First-principles data

LDA gives hexagonal zinc sulfide (+3.6% [1-100]/[11-20] shear strain) a conduction-band effective mass of 0.17 m_0. Experiment gives unstrained ZnS (P63mc) an electron mass of 0.28 m_e (experimental value quoted from Madelung's 1992 compilation).
r2SCAN gives rhombohedral SrZnAsH (R-3m) (constrained to the CaZnAsH lattice) a conduction-band effective mass of 0.34 m_0.
r2SCAN predicts that SrMg2F6 (C2/m) has a conduction-band effective mass of 0.57 m_0.
r2SCAN predicts that monoclinic SrPb2SnTe3S (Pm) (uniaxial strain ε = -2% along [100]) has a conduction-band effective mass of 0.34 m_0.
PBEsol gives orthorhombic In4AlP4Sb (Imm2) (remark: doubtful: the gap is so narrow that the bands may be inverted) a conduction-band effective mass of 0.05 m_0.
r2SCAN predicts that orthorhombic PdSiS (Pca21) has a conduction-band effective mass of 0.19 m_0.
vdW-DF2 gives hexagonal Na2SeS (P63mc) (under biaxial strain of +1.6% in the (10-10) plane) a conduction-band effective mass of 0.35 m_0.
r2SCAN gives tetragonal Mg2CdZn2Se5 (I-4m2) (uniaxial strain ε = +2.4% along [100]) a conduction-band effective mass of 0.16 m_0.
r2SCAN predicts that rhombohedral ZrHgS2 (R-3m) has a conduction-band effective mass of 0.38 m_0.
r2SCAN+D3(BJ)-ATM gives triclinic C9H4Cl3IO (P-1) (remark: doubtful) a conduction-band effective mass of 2.53 m_0.
PBEsol predicts that hexagonal Li2Ba2PBi (P-6m2) has a conduction-band effective mass of 0.35 m_0.
PBEsol gives monoclinic BaSeCl (C2/m) a conduction-band effective mass of 1.12 m_0.
LDA gives triclinic C30H36Br2N2O4 (P-1) a conduction-band effective mass of 3.20 m_0.
r2SCAN+D3(BJ) gives Ag2CdSiS2Se2 (C2) (-0.8% uniaxial strain along [010]) a conduction-band effective mass of 0.17 m_0.
LDA predicts that an atomically thin sheet of InGaSSe has a conduction-band effective mass of 0.30 m_0.
LDA gives PtS2Cl6 (P-1) (remark: doubtful) a conduction-band effective mass of 0.73 m_0.
r2SCAN+D4 predicts that InGa3Al3As7 (R3m) (-1.5% biaxial strain in the (0001) plane) has a conduction-band effective mass of 0.09 m_0.
LDA predicts that rhombohedral SrZnC2O6 (R-3) has a conduction-band effective mass of 0.91 m_0.
PBEsol predicts that tetragonal KHBr2 (I4/mcm) (+3% [001]/[100] shear strain) has a conduction-band effective mass of 0.34 m_0.
revTPSS predicts that rhombohedral Y3InAlN5 (R3m) (constrained to the Sc3InAlN5 lattice) has a conduction-band effective mass of 0.35 m_0.
HSE06+D3 predicts that orthorhombic CAuClSe (Cmcm) ((010) plane strained biaxially by -1.5%, remaining dimensions unchanged) has a conduction-band effective mass of 0.79 m_0.
r2SCAN predicts that tetragonal SrCaZr2O6 (I-42m) has a conduction-band effective mass of 0.88 m_0.
rVV10 predicts that monoclinic C4H8CuN2O4 (P21/c) (at a pressure of 6 GPa) (remark: doubtful) has a conduction-band effective mass of 2.60 m_0.
HSE06 predicts that orthorhombic BaSr3SeTe3 (Amm2) (under biaxial strain of -1% in the (010) plane) (remark: doubtful) has a conduction-band effective mass of 0.36 m_0.